{"compound": "LaCuS2", "space_group": "R-3m, #166", "method": "MACE-MPA-0 (machine-learned potential)", "mean atomic volume [Å^3/atom]": 30.3, "expt.": "LaCuS2 (P21/c): volume 20.86 Å³/atom (diffraction)"}
{"compound": "K5CuSb2", "space_group": "R-3m, #166", "method": "PET-OMat-S (machine-learned potential)", "mean atomic volume [Å^3/atom]": 36.8}
{"compound": "HfTiFeIr", "space_group": "F-43m, #216", "method": "MACE-MPA-0 (machine-learned potential)", "mean atomic volume [Å^3/atom]": 15.5}
{"compound": "CaMgAgAu4", "space_group": "I-4m2, #119", "method": "HSE12s", "mean atomic volume [Å^3/atom]": 19.8}